First-principles data

GaAl in Pm-3m | DFT-LDA | density of states within about 0.2 eV of the Fermi energy 0.403 states/eV per atom | mean Fermi speed 15.84 10⁵ m/s
Hf3ZrO8 in P4/mmm | GGA-PBEsol | computed band-gap energy 3.38 eV
rock-salt ZnS in Fm3̄m, #225 | PET-OMAD-S (machine-learned potential) | volume 15.8 Å³ per atom; vs measured: ZnS (8-layer polytype, P63mc): volume 19.71 Å³/atom (diffraction)
Sc₂MnO₃S in P6̄m2, #187 | PET-OMat-S (machine-learned potential) (remark: doubtful: it relaxed to a cell whose proportions differ from the given one's by over 8%; without LO-TO splitting) | highest-frequency Γ mode without LO–TO splitting 508 1/cm
Ga4In2N3Sb3 in Cm | PBEsol+D3(BJ) (remark: doubtful) | density of states within about 0.4 eV of the Fermi energy 0.257 states/eV per atom
ZrTi₃V₂N₆ in Pmm2, #25, under biaxial strain of -1.6% in the (001) plane | GGA-PBEsol | volume 9.3 Å³ per atom
L12 Fe₃Ga in Pm3̄m, #221, opposite spins on successive (111) layers | GGA-PBEsol | computed band-gap energy 0.00 eV
Hf3Si3N8 in R-3m | MACE-MPA-0 (machine-learned potential) | volume 11.0 Å³ per atom